Simulation summary

| Crystal | Symmetry | System | Functional | Remark | Result | experiment |
|---|---|---|---|---|---|---|
| CdHgS₂ | R3m | (112̄0) slab, 6.2 Å film | DFT-r2SCAN | - | valence band maximum below the vacuum level 5.93 eV | - |
| RuNi₂Cu | R3m | (112̄0) slab, 3.8 Å film | PBEsol+DMFT | - | theoretical E_g 0.00 eV | - |
| TaV₅W₄ | P4/mmm | - | DFT-r2SCAN | - | near-Fermi-level density of states (DOS, window half-width ≈ 0.2 eV) 0.994 states/eV per atom | - |
| potassium niobate (KNbO₃) | P4mm | point defect Eu(K), 16.7% Eu | DFT-PBEsol | - | unit cell dimension a 3.988 angstrom; lattice parameter c 3.989 angstrom; mean distance between the dopant and its 12 nearest neighbours 2.759 angstrom; volumetric strain based on volume per atom -0.982 % | - |
| Mg₅Rh₆Sn | Cmmm | (010) slab, 19.7 Å film | MACE-MPA-0 (machine-learned potential) | - | specific surface energy 1.49 J/m2 | - |
| Bi₃InSe₆ | P2₁/m | point defect Cd(Bi) (site 1 of 3), 16.7% Cd | DFT-r2SCAN | doubtful | theoretical widest gap in the density of states around E_F 0.470 eV | Bi1.5In0.5Se3 (alloy, R-3m): band gap = 0.6 eV (film, optical) |
| Nb6MoCr | I4/mmm | (100) surface, 9.0 Å film | optPBE-vdW | doubtful: it includes the strain energy of another functional's geometry | specific surface energy 2.33 J/m2 | - |
| Hf₂ZrNbN₄ | Pmm2 | point defect Va(N)⁰ (site 4 of 4), 32-atom cell, from the pure elements | MS1 | doubtful: it includes the strain energy of another functional's geometry | E_f 3.37 eV | - |
| Hf6TiMnPd4 | I4mm | - | DFT-r2SCAN | not the ground state; doubtful | near-Fermi-level density of states (DOS, window half-width ≈ 0.4 eV) 0.706 states/eV per atom; spin polarisation in the vicinity of the Fermi level 6.90 %; maximum spin magnetic moment on a single atom 3.989 μB; formation energy referenced to the P4mm phases of Hf₃TiPd₂ and Hf₃MnPd₂ 29.47 meV per atom | - |
| Hf₄ZrS₁₀ | C2/m | two-dimensional (2D) nanosheet, 2 layers | r2SCAN+D3(BJ) | - | electron affinity 5.18 eV | - |
| Hf6In2N | P-3m1 | - | DFT-PBEsol | - | compression modulus 128 GPa | - |
| AlB2-type CrB2 | P6/mmm | (11-20) surface, 5.9 Å film | DFT-PBEsol | - | nearest-neighbor distance averaged over all atoms 1.863 angstrom; slab thickness between the outermost nuclei 4.571 angstrom; closest atom–atom distance 1.673 angstrom | - |
| W2Mo8Cr | C2/m | - | DFT-PBEsol | - | V/N 15.1 A^3/atom | - |
| bismuth oxysulfide (Bi₂O₂S) | Pnnm | (100) slab, 5.7 Å film | r2SCAN+rVV10 | - | valence band maximum below the vacuum level 5.41 eV | - |
| La₂Cu₂O₅ | Pbam | point defect Hf(Cu), 1 in 8 | DFT-HSE06 | - | near-Fermi-level density of states (DOS, window half-width ≈ 0.4 eV) 0.162 states/eV per atom | - |
| Ta₃Nb₂C₅ | Immm | (010) slab, 8.9 Å film | BEEF-vdW | doubtful: it includes the strain energy of another functional's geometry | specific surface energy 1.62 J/m2 | - |
| NbNi₇ | P6̄m2 | point defect Au(Ni) (site 3 of 3), 1 in 21 | MACE-MPA-0 (machine-learned potential) | - | substitutional energy 0.59 eV | - |
| TaPtS₂Se₂ | Cm | - | HSE06+D3(BJ) | - | theoretical E_g 0.00 eV | - |
| Mn₅ZnGa₂ | I4/mmm | - | DFT-r2SCAN | doubtful | softest optical mode frequency at q = 0 (negative if unstable) 123.1 cm^-1 | - |
| BiSb₂GaTe₆ | P1 | - | DFT-HSE06 | - | theoretical E_g 0.61 eV | - |
| FeTi₂Si₂ | P4/mbm | - | DFT-HSE06 | - | near-Fermi-level density of states (DOS, window half-width ≈ 0.2 eV) 0.278 states/eV per atom; spin polarisation in the vicinity of the Fermi level -11.21 %; maximum spin magnetic moment on a single atom 2.868 μB | - |
| CaLa₂RhS₄O₂ | P1̄ | - | DFT-HSE06 | doubtful: the cells may be in different spin or electronic states, so their differences needn't come from the stated change | theoretical E_g 0.00 eV | - |
| InAl₂C | P6₃/mmc | (101̄0) slab, 8.1 Å film | DFT-PBEsol | - | nearest-neighbor distance averaged over all atoms 2.167 angstrom; slab thickness between the outermost nuclei 9.056 angstrom; closest atom–atom distance 1.993 angstrom | - |
| Ba₆PtAs₂ | C2/m | - | DFT-PBEsol | - | closest atom–atom distance 3.067 angstrom | - |
| yttrium disilicide (YSi₂) | - | (101̄1)-cut slab, about 8 Å thick, with Sn for the outermost Si | N12 | - | electron work function 3.66 eV | - |
| Ag₇Au₂Cu₆ | R3 | - | DFT-PBEsol | - | enthalpy of formation 0.18 eV atom⁻¹ | - |
| NbRh | P4/mmm | point defect Pt(Rh), 1 in 16 | DFT-r2SCAN | - | unit cell dimension a 2.849 angstrom; lattice parameter c 3.860 angstrom; mean distance between the dopant and its 12 nearest neighbours 2.826 angstrom; volumetric strain based on volume per atom 0.207 % | - |
| NbWMo | - | (110) film, about 8 Å thick ({10-10} on the underlying hexagonal axes) | DFT-r2SCAN | - | electron work function 3.99 eV | - |
| Y3Mn3S8 | R-3m | - | PBEsol+DMFT | not the ground state | maximum dynamically screened moment of a d shell in the paramagnetic state 4.455 μB; max. d-shell μ_inst 4.507 μB | - |
| CuAlGe | F-43m | - | DFT-PBEsol | - | compression modulus 99 GPa | - |
| Sr₃PdSn₃Bi₂ | - | (101̄0)-cut slab, about 14 Å thick (on the ordered crystal's own axes), with Ca for the outermost Sr | DFT-HSE06 | doubtful | electron work function 3.43 eV | - |
| IrNi3Si2 | Pmc21 | neutral Si vacancy (next to 1 Ir and 8 Ni), 24-atom cell | DFT-r2SCAN | - | near-Fermi-level density of states (DOS, window half-width ≈ 0.4 eV) 0.630 states/eV per atom | - |